Computed values

ScBC [No. 194], (11-20) slab, 5.8 Å slab
functional: LDA
remark: doubtful: it includes the strain energy of another functional's geometry
surface formation energy: 2.95 J/m²

BaAg2TiS4 [I222], (010) surface, 7.0 Å film
functional: rev-vdW-DF2
VBM depth below vacuum: 5.80 eV

SrCa4La3 [Im-3m]
functional: PET-OMAD-S (machine-learned potential)
formation energy: 0.16 eV/atom

C54 TiGe2 [No. 70], (100) slab, 3.7 Å slab
functional: LDA
surface formation energy: 1.76 J/m²

Pb4SnS5 [Immm]
functional: r²SCAN
formation energy: -0.62 eV/atom

InGa2As2Sb [No. 156], point defect Te_Sb, substituted fraction x = 1/4
functional: LDA
lattice parameter a: 4.202 Å
c-axis length: 10.26 Å
avg. dopant–NN distance (4 neighbors): 2.706 Å
lattice volume change on a per-atom basis: 1.302 %

Mn2HgS3 [No. 44], (100) slab, 4.1 Å slab
functional: revPBE
remark: doubtful: it includes the strain energy of another functional's geometry
surface formation energy: 0.32 J/m²

Nb6AsP5 [No. 44], (010) slab, 5.0 Å slab
functional: GGA-PBE
remark: doubtful: it includes the strain energy of another functional's geometry
surface formation energy: 2.66 J/m²

PbSi5Ge6 [No. 156], point defect As_Ge (site 2 of 6), substituted fraction x = 1/18
functional: GGA-PBE
energy of substitution: 0.49 eV

Nb4Co4SnPb3 [No. 215]
functional: GGA-PBEsol
formation energy: -0.10 eV/atom

LaLuO3 [P21/m]
functional: HSE06@PBE
computed band gap: 5.89 eV
expt.: LaLuO3 (Pnma): optical gap 5.6 eV (at an unstated temperature, on a single crystal)

LiNiZn2 [Fm-3m], W substituting for Li, 25% W
functional: WC
electronic DOS in a window of about ±0.4 eV centered on the Fermi energy: 0.438 states/eV per atom

ordered In0.25Ga0.75Te0.25Se0.75 [No. 156], at a (0001) biaxial strain of -2.4%, indices referred to the ordered structure's axes
functional: HSE06@PBE
computed widest DOS gap near the Fermi level E_F: 1.448 eV
computed energy separation between the highest filled and lowest empty states: 1.448 eV

ordered Sc0.25In0.5Al0.25N [No. 8], (010) slab, 3.4 Å slab
functional: GGA-PBEsol
surface formation energy: 1.35 J/m²

LiSn [No. 10]
functional: SevenNet-l3i5 (machine-learned potential)
formation energy: -0.33 eV/atom
expt.: LiSn (ζ): formation enthalpy -70.2 kJ/mol

zinc blende Si0.5Ge0.5
functional: WC
B_0: 82 GPa